Rb2Sn2O3 [I2_13] / PBE / V/N: 24.5 A^3/atom; vs experiment: Rb2Sn2O3 (R-3m): volume 23.07 Å³/atom (diffraction)
Cs2BeMn2Se4 [P4_2/mcm] / r²SCAN+rVV10 / E_form: -1.18 eV atom⁻¹
BaIn4Sb4 [P-3m1] / PBE / calculated bandgap energy: 0.00 eV
Ba2AsBr [R-3m], start: r²SCAN / G0W0@r²SCAN / minimum direct band gap E_g (G0W0 on r2SCAN): 2.27 eV / E_g,dir − E_g (G0W0 on r2SCAN): 0.00 eV
AgAuO2 [I4_1/amd] / r²SCAN+rVV10 / calculated direct band gap: 0.53 eV
LiCrTiO4 [Imma] / r²SCAN / largest atomic magnetic moment: 2.36 μB / saturation magnetization: 0.00 T / FM stabilisation energy against the most favourable competing order: -35 meV per magnetic atom
GeO2 [I2_13] / r²SCAN / calculated density: 2.89 g/cc / formation energy ΔE_cp relative to the most competing phases: 165 meV atom⁻¹ / cohesive energy per atom: 4.84 eV atom⁻¹; vs experiment: GeO2 (phase not stated): density 4.228 g/cm³ (given as specific gravity); GeO2 (rutile, P42/mnm): cohesive energy 340.9 kcal/mol
Gd10Mg4Zn5 [I4/m] / r²SCAN / V/N: 25.8 A^3/atom
TlNi2Se2 [I4/mmm], NM calculation / r²SCAN / elastic shear modulus: 14 GPa / modulus of elasticity: 38 GPa
Ba3Fe4MoO12 [C2] / r²SCAN+U / E_form: -2.29 eV atom⁻¹
LiCaVO4 [Cc] / HSE06 / calculated bandgap energy: 5.43 eV
PtGeI4Br2 [P1] / rev-vdW-DF2 / E_form: -0.27 eV atom⁻¹
rhombohedral ZnIn2S4 / DD-r²SCANH with spin-orbit coupling / E_g^dir − E_g (DD-r2SCANH): 0.00 eV
EuLuAgS3 [C2/m] / r²SCAN / V/N: 22.1 A^3/atom
GeNb2O7 [C2] / r²SCAN / magnetic moment per atom: 0.00 μB per atom
NaYCdO3 [C2/m] / r²SCAN+rVV10 / E_form: -2.49 eV atom⁻¹